Simulation summary

| Formula | Space group | Case | Method | Result | experiment |
|---|---|---|---|---|---|
| C6H6I2N2O | P-1 | - | r2SCAN+D3(BJ)-ATM | average volume per atom 13.3 Å³ per atom | volume = 13.46 Å³/atom (293 K, diffraction) |
| Sr2IrPt | R3m | - | DFT-HSE06 | theoretical band gap Eg 0.00 eV | - |
| C4H9N7 | P21/m | - | revPBE0 | theoretical band gap Eg 7.21 eV | - |
| CrIr3Ru2 | Amm2 | under uniaxial strain of -0.5% in the [010] direction | SevenNet-0 (machine-learned potential) | average volume per atom 13.8 Å³ per atom | - |
| La3Cu2Cd4 | C2/m | - | DFT-r2SCAN | formation energy -0.28 eV/atom | - |
| Rb2PbHfSe4 | P1 | - | DFT-PBEsol | energy relative to the P2/m ordering -7.427 meV per atom | - |
| Co2RuSi2 | R3m | - | PET-OMat-S (machine-learned potential) | GH 57.78 GPa; aggregate Young's modulus Y (VRH) 158.5 GPa; second-order elastic constant C11 356.9 GPa; second-order elastic constant C12 196.4 GPa; second-order elastic constant C13 132.6 GPa; second-order elastic constant C33 259.0 GPa | - |
| La2CoAg | P21/m | [010] axis strained by +1.5%, remaining dimensions unchanged | DFT-r2SCAN | N(E) within ~0.2 eV of EF 0.693 states/eV per atom | - |